Simulation summary

1. Hf₆PdRhCo₂Cu₂Al₆ (space group P-6, No. 174): MACE-MPA-0 (machine-learned potential) Voigt–Reuss–Hill shear modulus 55.76 GPa, polycrystalline Young's modulus (Hill) 148.4 GPa, elastic stiffness constant C11 220.7 GPa, elastic stiffness constant C12 88.99 GPa, elastic stiffness constant C13 133.3 GPa, elastic stiffness constant C33 161.6 GPa
2. ordered Cd₀.₄Zn₀.₆Se (space group R3m, No. 160), (11-20) slab, 8.2 Å film: DFT-PBEsol electron affinity χ 4.1 eV
3. In2Ga5As2Sb5 (space group Imm2): HSE12s+SOC calculated max. energy gap near E_F 0.208 eV, calculated occupied-unoccupied gap 0.208 eV
4. TaPd₂Cu (space group P4/mmm, No. 123), (110) slab, 6.0 Å film: DFT-r2SCAN average nearest-neighbour interatomic distance 2.654 Å, height difference between the highest and lowest nuclei in the film 4.003 Å, closest atom–atom distance 2.594 Å
5. Mg2Rh5B4 (space group Fmmm), N substituting for B, 8.33% N: AM05 DOS within ~0.4 eV of E_F 0.217 states/eV per atom
6. InAl5PAs5 (space group P1), neutral As vacancy (site 1 of 5), 36-atom cell: DFT-PBEsol (remark: doubtful: the moment doesn't fit the electron count, so bands are partly filled on this k-mesh) calculated max. energy gap near E_F 0.757 eV, calculated occupied-unoccupied gap 0.000 eV
7. PbMn₂Cl₆ (space group P-31m, No. 162), (11-20) slab, 9.7 Å film: r2SCAN+rVV10 (remark: doubtful: it includes the strain energy of another functional's geometry) surface energy σ 0.4 J m-2
8. PdGaAl (space group I4mm, No. 107), (100) slab, 10.0 Å film: DFT-r2SCAN work function Φ 4.5 eV
9. NiCu2Sn4 (space group C2/m), (001) surface, 10.3 Å film: BEEF-vdW (remark: doubtful: it includes the strain energy of another functional's geometry) surface energy σ 0.6 J m-2
10. Ti₂Se₃ (space group P2₁/m, No. 11), Va_Ti (q = 0) center (site 2 of 2), 30-atom cell, Se-rich: SevenNet-0 (machine-learned potential) formation enthalpy -1.0 eV
11. Ag₂CuSiS₄ (space group I-4, No. 82), Va_Ag (q = 0) center (site 1 of 2), 32-atom cell, from the pure elements: PET-OMAD-S (machine-learned potential) formation enthalpy 0.9 eV
12. Bi₄Ge₃O₁₂ (space group I-43d, No. 220), Na_Bi center, 1 in 8: HSE12s calculated max. energy gap near E_F 2.506 eV, calculated occupied-unoccupied gap 2.428 eV [measured: undoped Bi4Ge3O12 (eulytite, I-43d): band gap 4.1 eV (298 K, approximate value)]
13. CaCo2B2N (space group I4/mmm), (100) surface, 6.9 Å film: r2SCAN+rVV10 magnetization M 0.3 μB per atom
14. Au (space group Im-3m, No. 229): DFT-HSE06 (remark: doubtful) DOS within ~0.4 eV of E_F 0.267 states/eV per atom
15. Ta₆AlGe (space group Pm-3, No. 200), Sb_Ge center, 1 in 4: TM (remark: doubtful: it includes the strain energy of another functional's geometry) ΔE_sub 0.1 eV
16. Ti₄TaAl₅ (space group P2/m, No. 10): EAM (force field) lowest zone-center optical phonon frequency (negative if imaginary) -62.36 cm⁻¹
17. Ga₂Mg₃Bi₃ (space group Fmmm, No. 69): DFT (LDA) (remark: doubtful) DOS within ~0.4 eV of E_F 0.384 states/eV per atom
18. Ta₂NbO₆ (space group P4₂/mnm, No. 136): MACE-MPA-0 (machine-learned potential) bulk modulus K 224 GPa
19. VIr₅ (space group Cmmm, No. 65), (100) slab, 3.8 Å film: DFT-r2SCAN average nearest-neighbour interatomic distance 2.496 Å, height difference between the highest and lowest nuclei in the film 1.844 Å, closest atom–atom distance 2.446 Å
20. MgHfZr3N5 (space group Cm): MACE-MPA-0 (machine-learned potential) bulk modulus K 220 GPa
21. SnGe5Si2 (space group Pmm2), In substituting for Sn, 1 in 4: PET-OMat-S (machine-learned potential) ΔE_sub 0.4 eV
22. ScTa₈ (space group I4/mmm, No. 139): DFT-PBEsol DOS within ~0.4 eV of E_F 1.364 states/eV per atom
23. wolframite-type GaTaO₄, Na_Ga center, 1 in 4: DFT-r2SCAN total magnetic moment per cell 2 μB, highest spin moment of any atom 0.456 μB
24. pseudobrookite-type Al₂TiO₅, Hf_Ti center, 1 in 6: DFT-HSE06 (remark: doubtful: two programs disagree under PBEsol) ΔE_sub -0.5 eV
25. BaAg2SiS3Se (space group Cm), Br substituting for Se, 1 in 4: DFT-HSE06 calculated max. energy gap near E_F 1.440 eV, calculated occupied-unoccupied gap 0.000 eV
26. Y₅PtS₄ (space group I4/mmm, No. 139): SevenNet-l3i5 (machine-learned potential) Voigt–Reuss–Hill shear modulus 29.33 GPa, polycrystalline Young's modulus (Hill) 79.40 GPa, elastic stiffness constant C11 129.9 GPa, elastic stiffness constant C12 104.8 GPa, elastic stiffness constant C13 41.66 GPa, elastic stiffness constant C33 178.6 GPa
27. chalcopyrite AgInTe₂, Sb_Te center, 1 in 16: DFT-HSE06 (remark: doubtful) calculated max. energy gap near E_F 0.341 eV [measured: undoped AgInTe2 (I-42d): band gap 0.96 eV]
28. PoHgSe2 (space group C2/m), sheet, 4 layers: MGGAC harmonic mean of the directional hole effective masses 0.492 mₑ
29. SrSnTeO6 (space group P312), (11-20) surface, 8.0 Å film: DFT-PBEsol surface energy σ 1.3 J m-2
30. Sr₃Ti₂RuO₉ (space group P-3m1, No. 164): DFT-r2SCAN lattice parameter a 5.531 Å, lattice constant c 6.780 Å
31. Mo₃Zn₂N (space group P4₁32, No. 213): DFT-PBEsol longitudinal wave velocity of the polycrystalline aggregate 6.493 km s⁻¹, polycrystalline transverse sound velocity 3.455 km s⁻¹, elastic Debye temperature θ_D 492.4 K
32. K2PbSnAs2 (space group P3m1): DFT-r2SCAN lattice parameter a 4.214 Å, lattice constant c 12.67 Å